HSE06@PBE run on gallium phosphide GaP [R-3m, No. 166], +3.6% biaxial strain in the (0001) plane finished: theoretical Eg (direct) = 1.386 eV [expt.: unstrained GaP (sphalerite, F-43m): smallest direct gap = 2.9 eV]
PBE0@PBE run on BaSeS [Cc, No. 9] finished: theoretical Eg (direct) = 2.686 eV
HSE03 run on In5AlP5As [P3m1, No. 156], +2.4% uniaxial strain along [1-100] finished: theoretical Eg (direct) = 1.009 eV
DFT-PBEsol run on ordered Ge0.5Si0.5O2 [Cmmm, No. 65], +1% biaxial strain in the (100) plane finished: theoretical Eg (direct) = 2.765 eV
HSE06@PBE run on Y2Ga2AlInN6 [P1], +1.6% biaxial strain in the (001) plane finished: theoretical Eg (direct) = 3.127 eV
HSE03 run on yttrium aluminum gallium nitride Y4AlGaN6 [Cm, No. 8], on the lattice of In4AlGaN6 finished: theoretical Eg (direct) = 3.075 eV
DFT-HSE06 run on barium zirconium titanium oxide Ba2ZrTiO6 [Fm-3m, No. 225] finished: theoretical Eg (direct) = 3.820 eV
WC run on cubic CsSnBr3 [Pm-3m, No. 221], +2.4% biaxial strain in the (111) plane finished: theoretical Eg (direct) = 0.185 eV
r²SCAN+rVV10 run on Ta2O5 [Pmm2], -2% biaxial strain in the (001) plane finished: theoretical Eg (direct) = 3.229 eV [expt.: unstrained Ta2O5 (Amm2): band gap = 4.0 eV (powder, diffuse reflectance)]
HSE06@PBE run on BiSbS3, sheet, -0.8% biaxial strain in its plane finished: theoretical Eg (direct) = 1.745 eV
GW (G0W0@LDA) run on CsCl-type CsI [Pm-3m, No. 221], -3.6% biaxial strain in the (110) plane finished: theoretical Eg (direct) = 5.580 eV [expt.: unstrained CsI (Pm-3m): band gap = 6.2 eV]
HSE06@PBE run on Sr2ZnTeO6 [C2/m] finished: theoretical Eg (direct) = 3.370 eV [expt.: band gap = 4.14 eV (powder, 298 K, diffuse reflectance)]
HSE06@PBE run on Cs2Ge2Br3I3 [Pmmm] finished: theoretical Eg (direct) = 1.117 eV
HSE06@PBE run on InAlPAs [Pmm2, No. 25], -4.5% biaxial strain in the (001) plane finished: theoretical Eg (direct) = 1.878 eV
DFT-r2SCAN run on GaAl2N3 [P3m1], +3% shear strain between [11-20] and [1-100] finished: theoretical Eg (direct) = 3.428 eV [expt.: GaAl2N3 (alloy, P63mc): band gap = 4.87 eV (film, optical transmittance and reflectance)]
PBE0 run on barium cadmium phosphide BaCd2P2 [P-3m1, No. 164] finished: theoretical Eg (direct) = 1.908 eV [expt.: band gap = 1.46 eV (powder, photoluminescence)]
HSE06@PBE run on 8H-ZnS [P63mc], -2% biaxial strain in the (0001) plane finished: theoretical Eg (direct) = 3.453 eV [expt.: unstrained ZnS (8H, P63mc): band gap = 3.83 eV]
DFT-PBE run on ordered InP0.75As0.25 [Amm2, No. 38], +2% uniaxial strain along [001] finished: theoretical Eg (direct) = 0.279 eV
PBE0@PBE run on barium tin hafnium oxide BaSnHf2O6 [Pmm2, No. 25], +1.6% biaxial strain in the (001) plane finished: theoretical Eg (direct) = 4.766 eV
HSE06@PBE run on BiSbO4 [Cmmm], +0.8% uniaxial strain along [001] finished: theoretical Eg (direct) = 3.189 eV
DFT-r2SCAN run on BaLiTeF [P4/nmm, No. 129] finished: theoretical Eg (direct) = 3.082 eV
DFT-HSE06 run on ordered InP0.5As0.5 [I-42d, No. 122] finished: theoretical Eg (direct) = 0.723 eV
PBE+D3(BJ) run on ordered In0.25Ga0.75Se [Cm, No. 8], +0.75% uniaxial strain along [100] finished: theoretical Eg (direct) = 0.637 eV
DFT-PBEsol run on W2SnS5Se, sheet finished: theoretical Eg (direct) = 0.430 eV